DFT (PBEsol) gives MoO6W (space group P4mm) a computed energy gap of 0.15 eV. DFT (PBEsol) gives CrB-type BMn (+1.6% (010) biaxial strain) a net magnetization of 0.84 Bohr magnetons per atom. Experimentally, unstrained BMn (Cmcm) has a saturation moment per atom of 0.77 μB (10 K, vibrating-sample magnetometry). HSE06+D3(BJ) gives pseudocubic Si3P4 (space group P-43m) a computed energy gap of 1.05 eV. DFT-LDA predicts that AsCsO2 (space group P3121) has a directional harmonic mean hole mass ⟨1/mh*⟩⁻¹ of 0.480 m_e. DFT (PBEsol) predicts that willemite-II N4Si3 (+1.5% (001) biaxial strain) (remark: doubtful) has a directional harmonic mean hole mass ⟨1/mh*⟩⁻¹ of 1.326 m_e. SevenNet-0 (machine-learned potential) predicts that In3Ga2AsSb4 (space group Imm2) has an average volume per atom of 32.5 Å3/atom. DFT (PBEsol) gives CoPt4Ni3Si4 (space group Pm) (+1.5% biaxial strain in the (001) plane) an average volume per atom of 12.7 Å3/atom. DFT (r2SCAN) gives Hf4MgN5 (space group I4/m) an electronic DOS in a window of about ±0.2 eV centered on the Fermi energy of 0.199 states/eV per atom. MACE-MPA-0 (machine-learned potential) gives PbSnMgTe3 (space group C2/m) (C2 order with 57% unlike pairs) (remark: doubtful: a label or description may not fit the structure that was computed) a formation energy from the elements of -0.51 eV atom⁻¹. PET-OMAD-S (machine-learned potential) gives O6ScY3 (space group R-3) (+1.5% (10-10) biaxial strain) an average volume per atom of 14.1 Å3/atom. r²SCAN+rVV10 predicts that Rb4NaLiB2P4 (space group Cm) has a formation energy from the elements of -0.54 eV atom⁻¹. GFN1-xTB (tight binding) gives C4Si3Ta (space group Amm2) an average volume per atom of 11.9 Å3/atom. r²SCAN+rVV10 gives Mo3Se8Ta (space group P-6m2) (-0.8% (0001) biaxial strain) a computed energy gap of 0.00 eV. MS2 predicts that AgNiS2 (space group P63/mmc) (biaxially strained by +2.25% in the (0001) plane, cell otherwise fixed) has an electronic DOS in a window of about ±0.2 eV centered on the Fermi energy of 0.674 states/eV per atom. DFT (PBEsol) predicts that Ga3PdY4 (space group Imm2) has an average volume per atom of 22.8 Å3/atom. DFT (r2SCAN) predicts that O2Sn (space group Fd-3m) (+1.5% shear deformation between [110] and [001]) has an E(ε) − E(0) of 0.810 meV/atom and a τ_shear of 1.161 GPa.